{"compound": "KFeS₃", "space_group": "R3̄m", "method": "DFT (r2SCAN)", "formation energy [eV per atom]": -0.52}
{"compound": "CaMgPt₂Al₂", "space_group": "P3̄m1", "method": "DFT (r2SCAN)", "remark": "doubtful", "electronic density of states near the Fermi level (within about 0.4 eV) [states/eV per atom]": 0.361}
{"compound": "ordered HfSe₁.₅Te₀.₅", "space_group": "P3m1", "method": "r2SCAN+D3(BJ)", "electronic density of states near the Fermi level (within about 0.4 eV) [states/eV per atom]": 0.165}
{"compound": "6H-Ba₄Ta₂O₉", "space_group": "P6₃/m", "system": "phosphorus dopant on an oxygen site (4-fold site), 1 in 18", "method": "DFT (r2SCAN)", "calculated largest energy gap near the Fermi level [eV]": 2.007, "calculated E_LUMO − E_HOMO [eV]": 0.786}
{"compound": "MnAu4Ag", "space_group": "P4/mmm", "system": "(101) surface, 9.4 Å film", "method": "BEEF-vdW", "remark": "not the ground state; doubtful", "electronic density of states near the Fermi level (within about 0.2 eV) [states/eV per atom]": 0.386, "near-EF spin polarization [%]": -18.03}
{"compound": "In5P2As2Sb", "space_group": "Cm", "system": "neutral Sb-on-In antisite (next to 3 P and 1 Sb), 30-atom cell", "method": "GW (G0W0@r2SCAN)", "calculated largest energy gap near the Fermi level [eV]": 0.464, "calculated E_LUMO − E_HOMO [eV]": 0.464}
{"compound": "Sc2FeCo3", "space_group": "R-3m", "method": "PBEsol+DMFT", "long-time d-shell moment in the paramagnet (maximum over sites) [Bohr magnetons]": 1.440, "max. d-shell μ_inst [Bohr magnetons]": 2.178}
{"compound": "Ti₅Ga", "space_group": "P2/m", "method": "DFT (r2SCAN)", "V/N [Å^3/atom]": 16.6}
{"compound": "ZrGeSiN₄", "space_group": "I2₁2₁2₁", "system": "bismuth dopant on a germanium site, 1 in 4", "method": "r2SCAN+D3(BJ)", "remark": "doubtful", "net μ_spin per cell [Bohr magnetons]": 0.497, "largest local magnetic moment (spin contribution) [Bohr magnetons]": 0.115}
{"compound": "YAlSi", "system": "thin film exposing the (110) face, about 7 Å thick (on the ordered crystal's own axes)", "method": "hybrid DFT (HSE06)", "vacuum work function [eV]": 3.92}
{"compound": "sodium hexafluorogallate (Na₃GaF₆)", "space_group": "R3̄", "method": "BEEF-vdW", "calculated largest energy gap near the Fermi level [eV]": 6.445, "calculated E_LUMO − E_HOMO [eV]": 6.445}
{"compound": "Ti₄CSb₂", "space_group": "I4/mmm", "method": "PET-OMAD-S (machine-learned potential)", "formation energy [eV per atom]": -0.67}
{"compound": "InBi₂Te₄", "space_group": "R3̄m", "method": "r2SCAN+D3(BJ)", "V/N [Å^3/atom]": 33.2}
{"compound": "Pd₂Ni₂Zn₃", "space_group": "R3̄m", "system": "(110) face, 10.5 Å film", "method": "hybrid DFT (HSE06)", "electronic density of states near the Fermi level (within about 0.2 eV) [states/eV per atom]": 0.285}
{"compound": "CaLa₄Zn₅", "space_group": "P4/mmm", "system": "(110) face, 5.2 Å film", "method": "DFT-PBEsol", "surface energy γ [J/m2]": 0.90}
{"compound": "ZrTiWTe₆", "space_group": "P312", "method": "DFT (LDA)", "formation energy [eV per atom]": -0.49}
{"compound": "ordered SnSi₂.₅Ge₀.₅C₃", "space_group": "R3m", "system": "nitrogen dopant on a carbon site (site 4 of 6), 1 in 18", "method": "DFT (LDA)", "electronic density of states near the Fermi level (within about 0.4 eV) [states/eV per atom]": 0.120}
{"compound": "VRh7", "space_group": "Fm-3m", "system": "neutral Rh vacancy (next to 10 Rh and 2 V), 32-atom cell, Rh-rich", "method": "DFT-PBEsol", "remark": "doubtful", "formation enthalpy [eV]": 2.40}
{"compound": "WMo₂Ge₃Si₃", "space_group": "Cm", "system": "neutral molybdenum vacancy (next to 6 Ge and 4 Si), 27-atom cell, from the pure elements", "method": "r2SCAN+D3(BJ)-ATM", "formation enthalpy [eV]": 3.12}
{"compound": "LaY3Ag2", "space_group": "P4/mmm", "method": "DFT (r2SCAN)", "V/N [Å^3/atom]": 27.8}
{"compound": "cesium carbonate (Cs₂CO₃)", "space_group": "P2₁/c", "system": "nitrogen dopant on an oxygen site (site 1 of 3), 1 in 12", "method": "DD-r2SCANH", "calculated E_LUMO − E_HOMO [eV]": 6.101, "net μ_spin per cell [Bohr magnetons]": 1, "largest local magnetic moment (spin contribution) [Bohr magnetons]": 0.631}
{"compound": "NH4At", "space_group": "P-43m", "system": "As substituting for N, 1 in 8", "method": "r2SCAN+rVV10", "substitution energy E_sub [eV]": 3.14}
{"compound": "vanadyl molybdate (VMoO₅)", "space_group": "P4/n", "experimental value": "ordered moment 0.41 μB (for V, 2 K, neutron powder diffraction)", "method": "vdW-DF-cx", "electronic density of states near the Fermi level (within about 0.4 eV) [states/eV per atom]": 0.292, "near-EF spin polarization [%]": 10.38, "largest local magnetic moment (spin contribution) [Bohr magnetons]": 0.222}
{"compound": "BaCuSeF", "space_group": "P4/nmm", "experimental value": "band gap 3.0 eV (P4/nmm, 298 K, bulk, undoped)", "method": "HISS+SOC", "calculated energy gap [eV]": 2.93}
{"compound": "LiSrP", "space_group": "P-6m2", "method": "r2SCAN+rVV10", "calculated largest energy gap near the Fermi level [eV]": 1.133, "calculated E_LUMO − E_HOMO [eV]": 1.133}
{"compound": "PtAu₄", "space_group": "I4/m", "system": "neutral gold-on-platinum antisite, 30-atom cell", "method": "r2SCAN+rVV10", "electronic density of states near the Fermi level (within about 0.4 eV) [states/eV per atom]": 0.308}
{"compound": "LaIr₂Al₂", "space_group": "P4/nmm", "method": "DFT-PBEsol", "bulk modulus K [GPa]": 141}
{"compound": "IrSn", "space_group": "P-3m1", "system": "V substituting for Sn, 1 in 18", "method": "optB86b-vdW", "remark": "doubtful: it includes the strain energy of another functional's geometry", "substitution energy E_sub [eV]": 0.61}
{"compound": "ZrNiGe half-Heusler", "method": "DFT (r2SCAN)", "calculated energy gap [eV]": 0.81}
{"compound": "BaPt₂Al₂", "space_group": "P4/nmm", "system": "(100) face, 11.1 Å film", "method": "PBEsol+SOC", "vacuum work function [eV]": 3.38}
{"compound": "Pb₄SnS₃Se₂", "space_group": "Cm", "system": "(010) face, 6.3 Å film", "method": "hybrid DFT (HSE06)", "calculated smallest direct gap [eV]": 1.193}
{"compound": "Rh2Ir3Pt3", "space_group": "C222", "method": "hybrid DFT (HSE06)", "V/N [Å^3/atom]": 14.2}